Within DFT (PBEsol), Ge8S3Se4Te in P4/mmm is found to have a volume of 21.2 Å³ per atom. Ni8AuInSn2 in P3m1 was studied in HSE06 hybrid DFT, where its volume equals 13.4 Å³ per atom. AuPd2CuSn2 in P3m1 (-0.5% [1-100] uniaxial strain) was studied in PET-OMat-S (machine-learned potential), where its volume equals 17.6 Å³ per atom. CaLaSe2 in P4/mmm was studied in DFT-LDA, where its volume equals 25.9 Å³ per atom. Within rev-vdW-DF2, MgV2O2F8 in C2/m ((001) plane strained biaxially by +1%) is found to have a volume of 14.4 Å³ per atom. Within r2SCAN meta-GGA, CsTlCd2Sb2 in P-3m1 (remark: doubtful: it relaxed to a cell whose proportions differ from the given one's by over 8%) is found to have a volume of 35.9 Å³ per atom. Within HSE06 hybrid DFT, Mo2IrAg2Pt3 in Pmm2 is found to have a volume of 15.3 Å³ per atom. Within rVV10, CTe2 in Ibam (under 6 GPa) is found to have a volume of 22.3 Å³ per atom. Ga3TiSn2N2 in P3m1 was studied in r2SCAN meta-GGA, where its volume equals 20.4 Å³ per atom. BaSnZrTiO6 in P4mm (-0.75% biaxial strain in the (001) plane) was studied in r2SCAN meta-GGA, where its volume equals 14.0 Å³ per atom. Within CHGNet 0.3.0 (machine-learned potential), LaMoN3 in P2_1/m ((001) plane strained biaxially by +1%) is found to have a volume of 17.1 Å³ per atom. Ba2CuO3 in Immm was studied in SCAN, where its volume equals 16.9 Å³ per atom. matlockite-type BiOBr was studied in PET-OMAD-S+D3(BJ) (machine-learned potential) (remark: doubtful: it relaxed to a cell whose proportions differ from the given one's by over 8%), where its volume equals 19.4 Å³ per atom. Experimentally, it has a volume of 20.64 Å³/atom (diffraction). Cr3Fe5 in Cmmm ((001) plane strained biaxially by +1%) was studied in MEAM (force field), where its volume equals 11.9 Å³ per atom. MoPd3Rh5 in Imm2 was studied in DFT (PBEsol), where its volume equals 14.0 Å³ per atom. MnFeSi in Cm was studied in DFT (PBEsol), where its volume equals 10.4 Å³ per atom. Hf2TiWNi2Si6 in Cm was studied in DFT (PBEsol), where its volume equals 14.5 Å³ per atom. Within r2SCAN meta-GGA, Zn2TiTe4 in I-42m is found to have a volume of 31.6 Å³ per atom. Within r2SCAN meta-GGA, Al7P6Sb in Cm is found to have a volume of 21.6 Å³ per atom. La2TaNbO8 in C2 ((100) plane strained biaxially by +0.8%) was studied in SevenNet-l3i5 (machine-learned potential), where its volume equals 14.3 Å³ per atom. BiS2 in C2/m (-1.6% uniaxial strain along [001]) was studied in rev-vdW-DF2, where its volume equals 23.7 Å³ per atom. Within r²SCAN+D3(BJ), Cs2PoI6 in Fm-3m ((110) plane strained biaxially by +3%) is found to have a volume of 48.2 Å³ per atom. Experimentally, unstrained Cs2PoI6 (Fm-3m) has a volume of 45.52 Å³/atom (diffraction). Within HSE06+D3, GeF4 in C2/c (remark: doubtful: two programs disagree under rVV10) is found to have a volume of 15.7 Å³ per atom. Measurements on GeF4 (I-43m) find a volume of 16.50 Å³/atom (diffraction). Within r2SCAN meta-GGA, Sr2La2NiW2O12 in R-3m is found to have a volume of 12.6 Å³ per atom.